Q: What does r2SCAN give for TiO2 [C2/m]?
A: The volume is 13 Å³/atom.
As measured, TiO2 (P42/mnm) has a volume of 10.40 Å³/atom (diffraction).

Task: estimate the r²SCAN+rVV10 result for the (100) surface of Sr4SiP4 [P-43n] (remark: may be polar).
Answer: surface energy 0.8 J/m2

Q: What does r2SCAN give for HfZnP$_2$ [P3m1]?
A: The net moment is 0.0 μB/atom.

Task: estimate the r2SCAN result for FeNi11Ga2Al2 [P4/mmm].
Answer: bulk modulus 199 GPa

Task: estimate the r2SCAN result for MgGa3GeN5 [Cmc21].
Answer: bulk modulus 181 GPa

Task: estimate the r2SCAN result for GeO$_2$ [Pbcn].
Answer: energy of formation -1.8 eV/atom
As measured, GeO2 (phase not stated) has a formation enthalpy of -580 kJ/mol (298 K).

Q: What does r²SCAN+rVV10 give for Bi$_{15}$Te$_{22}$ [Cm]?
A: The volume is 42 Å³/atom.

Q: What does r2SCAN give for a (113)-oriented surface of TiGeSi [Fdd2]?
A: The adsorption energy of whole H2 in r2SCAN is -0.38 eV.

Q: What does r²SCAN+rVV10 give for interstitial Cu in In2S3 [I41/amd] (remark: may include the filling of a band)?
A: The binding energy of one added Cu atom is -0.11 eV.

Task: estimate the r2SCAN result for Pt$_8$Sn [I4/mmm].
Answer: energy of formation -0.2 eV/atom

Q: What does HSE06 give for Cd$_{14}$SnTe$_{16}$ [I-42m]?
A: The calculated band gap is 0.7 eV.

Q: What does r2SCAN give for BiInSn$_6$Te$_8$ [Pm]?
A: The bulk modulus is 26 GPa.

Q: What does HSE06 give for La$_6$MgO$_4$(PO$_4$)$_4$ [P-1]?
A: The calculated band gap is 6.7 eV.

Task: estimate the r2SCAN result for Si$_2$O$_3$S$_2$ [C2/c].
Answer: density 2.29 g/cm³, energy above competing phases 94 meV/atom and cohesive energy 5.41 eV/atom

Q: What does a learned potential, on a structure that the potential relaxed and DFT didn't give for LaZrAl [I4/mmm]?
A: The volume by a learned potential, on a structure that it relaxed and DFT didn't is 26.69 Å³ per atom, the formation energy by a learned potential, on a structure that it relaxed and DFT didn't is -0.230 eV per atom and the energy above rivals by a learned potential, on a structure that it relaxed and DFT didn't is 124 meV per atom.

Task: estimate the r2SCAN result for the (331) surface of Cu24Al7Pb [Fm-3m].
Answer: surface energy 1.5 J/m2

Task: estimate the r²SCANh result for KBa$_{31}$Ti$_7$PN$_{32}$ [P1].
Answer: density 5.62 g/cm³ and energy above competing phases 55 meV/atom

Q: What does r2SCAN give for the (01-12) surface of Zn15Hf16OsO48 [R3]?
A: The surface energy is 1.4 J/m2.

Q: What does r2SCAN give for BePtBr$_6$ [C222$_1$]?
A: The net moment is 0.0 μB/atom.

Q: What does r²SCAN+U give for Cu$_2$O [Pn-3m]?
A: The bulk modulus is 120 GPa.
Experimentally, Cu2O (Pn-3m) has a bulk modulus of 110 GPa (cuprite, low-temperature limit).

Q: What does HSE06 give for ordered Hf$_{0.5}$Ti$_{0.5}$O$_2$ [P-1]?
A: The calculated least direct gap is 5.05 eV and the calculated band gap with spin-orbit coupling is 4.91 eV.
In experiments on Hf0.5Ti0.5O2 (orthorhombic, Pbcn), the optical gap is 3.42 eV (film, as deposited, indirect allowed transition, XPS Hf:Ti 0.48:0.52, optical absorption).

Q: What does QSGW with the vertex give for Zn2TeSe [R3m]?
A: The band gap by QSGW with the vertex is 1.99 eV and the least direct gap by QSGW with the vertex is 1.99 eV.
Experimentally, ZnSe0.5Te0.5 (alloy, F-43m) has a band gap of 2.12 eV.

Q: What does r2SCAN give for Cu$_3$SeCl$_2$ [Imm2]?
A: The calculated band gap is 0.0 eV.

Task: estimate the r2SCAN result for NaLaSe$_2$ [R-3m].
Answer: electronic permittivity by r2SCAN 5.37

Task: estimate the r2SCAN result for TiW$_3$C$_4$ [R-3m].
Answer: calculated band gap 0.0 eV

Task: estimate the r²SCAN+rVV10 result for a (11-20)-oriented surface of Cu$_3$Sn [P6$_3$/mmc].
Answer: work function 4.7 eV

Q: What does r²SCAN+rVV10 give for NaZr$_2$BTe$_2$ [P-3m1]?
A: The net moment is 0.0 μB/atom.

Task: estimate the r2SCAN result for CaY$_4$GaS$_4$ [I4/m].
Answer: density 4.36 g/cm³, energy above competing phases 84 meV/atom, cohesive energy 5.27 eV/atom and states at Fermi level 0.21 per eV per atom

Q: What does r2SCAN give for GdZr$_3$N$_4$ [Pm-3m]?
A: The energy of formation is -1.8 eV/atom.

Q: What does r2SCAN give for a (0001)-oriented surface of KNdTe$_2$ [R-3m]?
A: The surface energy is 0.4 J/m2.

Task: estimate the r²SCAN+D4 result for Li6Ir7Te14 [P-3m1].
Answer: net moment 0.0 μB/atom

Q: What does r2SCAN give for VW$_4$ [I4/mmm]?
A: The energy of formation is -0.1 eV/atom.